Simulation summary

GeSb2Te4 (R-3m) | TPSS (remark: doubtful: it includes the strain energy of another functional's geometry) | energy relative to the I-4m2 phase: 23.36 meV atom⁻¹
NbS2 (R-3m) | r2SCAN+rVV10 | lowest Γ-point phonon frequency excluding acoustic modes (imaginary reported as negative): 218.4 1/cm
ZnCdMg2O4 (Pm) | DFT-r2SCAN | lowest Γ-point phonon frequency excluding acoustic modes (imaginary reported as negative): 80.37 1/cm
alpha-Sn (Fd-3m) | PET-MAD-S 1.6 (machine-learned potential) | mean atomic volume: 35.6 Å^3/atom [lab value: volume 34.19 Å³/atom (diffraction)]
TiVSi2 (Immm), +2% uniaxial strain along [001] | DFT-PBEsol | longest Ti bond length in the first coordination shell: 2.810 angstrom | mean lateral strain ε_lat: -0.943 %
AsP2 (P21/m) | PBE+D3(BJ) | lattice parameter a: 3.955 angstrom | unit-cell edge length b: 3.478 angstrom | lattice parameter c: 7.821 angstrom | density ρ: 4.351 g/cm³ | average nearest-neighbour interatomic distance: 2.334 angstrom | β angle of the conventional unit cell: 103.8 °
La2Ti2O7 (Cmc21), +3% shear strain between [001] and [100] | DFT-PBE | calculated energy band gap: 2.96 eV [lab value: unstrained La2Ti2O7 (monoclinic perovskite, P21): band gap 3.8 eV]
AgBiO2 (R-3m) | PET-MAD-S 1.6 (machine-learned potential) | bulk modulus B0: 93 GPa
TiTaN (P4/nmm), +1% biaxial strain parallel to (100) | DFT-r2SCAN | density of states within about 0.2 eV of the Fermi energy: 0.785 states/eV per atom | elastic strain energy: 2.902 meV atom⁻¹ | direction-averaged in-plane stress σip (positive for tension): 3.637 GPa
CoBaSO (Cmcm), uniaxial strain ε = +0.75% along [010] | DFT-PBEsol | density of states within about 0.2 eV of the Fermi energy: 0.640 states/eV per atom | largest local magnetic moment (spin contribution): 2.199 μ_B | elastic strain energy: 0.216 meV atom⁻¹ | longitudinal stress in uniaxial tension (+) or compression (−): 0.516 GPa [lab value: unstrained CoBaSO (orthorhombic, BaZnSO type, Cmcm): ordered moment 2.75 μB (for Co, neutron powder diffraction)]
B1 SiC, uniaxial strain ε = +2.4% along [111] | DFT-PBE (remark: without LO-TO splitting) | highest Γ-point phonon frequency: 351 1/cm [lab value: unstrained SiC (3C (zinc blende), F-43m): highest zone-centre phonon 797.5 cm⁻¹ (292 K, FTIR reflectance)]
Ti2WSe6 (C2/m) | GFN1-xTB (tight binding) (remark: doubtful: it relaxed to a cell whose proportions differ from the given one's by over 8%) | mean atomic volume: 18.7 Å^3/atom
SnMg2GeO6 (R3), uniaxial strain ε = +1% along [11-20] | DFT-PBE | elastic strain energy: 0.797 meV atom⁻¹ | longitudinal stress in uniaxial tension (+) or compression (−): 2.467 GPa
TiZrSe4 (P2/m), +3% biaxial strain parallel to (100) | PBE+D3(BJ) (remark: doubtful) | density of states within about 0.2 eV of the Fermi energy: 0.180 states/eV per atom
NiCo5Cu2 (P4/mmm) | PET-OMat-S (machine-learned potential) | c44: 118.3 GPa | νH: 0.307 | polycrystalline P-wave velocity: 5.547 km/s | vt (polycrystal): 2.928 km/s | Debye temperature from elastic constants: 436.8 K
Ni4Pt3IrSi8 (Pm), uniaxial strain ε = +1.6% along [100] | DFT-PBEsol | density of states within about 0.4 eV of the Fermi energy: 0.278 states/eV per atom | elastic strain energy: 2.575 meV atom⁻¹ | longitudinal stress in uniaxial tension (+) or compression (−): 3.731 GPa
NiVP (F-43m) | DFT-PBEsol | mean atomic volume: 13.0 Å^3/atom
rhombohedral perovskite GaLaO3, initially R3c | MACE-MPA-0+D3(BJ) (machine-learned potential) | energy relative to the Pm-3m phase: -53.15 meV atom⁻¹
Sn7Si5 (P3m1), at 1 GPa | PBE+D2 | density of states within about 0.4 eV of the Fermi energy: 0.194 states/eV per atom
PbO, freestanding sheet, +0.5% in-plane biaxial strain | PW91 | ionization potential (IP): 4.86 eV
Fe2Mo3B (P4132) | DFT-PBE | mean atomic volume: 13.0 Å^3/atom
SiO2 (Cmcm) | DFT-HSE06 | calculated smallest direct gap: 7.234 eV [lab value: SiO2 (P42/mnm): optical gap 8.75 eV (single crystal, 290 K, optical absorption threshold)]
VB (Fm-3m) | DFT-PBE | density of states within about 0.2 eV of the Fermi energy: 0.271 states/eV per atom | average electron speed at the Fermi level: 4.238 10⁵ m/s | Hill-averaged shear modulus GH: 142.8 GPa | E_VRH: 355.8 GPa | c11: 547.2 GPa | c12: 75.74 GPa
Al4Mo6Nb5Ta (C2), +2.4% biaxial strain in (001), no Poisson relaxation | DFT-r2SCAN | average nearest-neighbour interatomic distance: 2.629 angstrom | minimum first-shell distance around Ta: 2.554 angstrom | longest Ta bond length in the first coordination shell: 3.214 angstrom
VTa3O10 (Pm), pressurized to 4 GPa | DFT-PBEsol | CBM effective mass: 0.72 m_e
CdAu2Ca (Fm-3m), in the unit cell of CaPd2Cd | AM05 | density of states within about 0.2 eV of the Fermi energy: 0.361 states/eV per atom | average electron speed at the Fermi level: 9.946 10⁵ m/s
B2NP (P3m1) | DFT-PBEsol | mean atomic volume: 8.7 Å^3/atom
CdZnSeTe (P3m1), +1.6% uniaxial strain along [11-20], other dimensions held | HSE06@PBE | calculated energy band gap: 1.49 eV
W4ZrN5 (I4/m) | optB88-vdW | mean atomic volume: 11.0 Å^3/atom
TiO2 (anatase) | DFT-PBEsol | energy relative to the Pbca phase: -6.95 meV atom⁻¹
A15 V3Si (Pm-3n), +1% biaxial strain in the (001) plane | DFT-r2SCAN | density of states within about 0.2 eV of the Fermi energy: 1.358 states/eV per atom
Ge2Mn3O8 (P21/c) | PBE+U | formation energy per atom: -2.04 eV per atom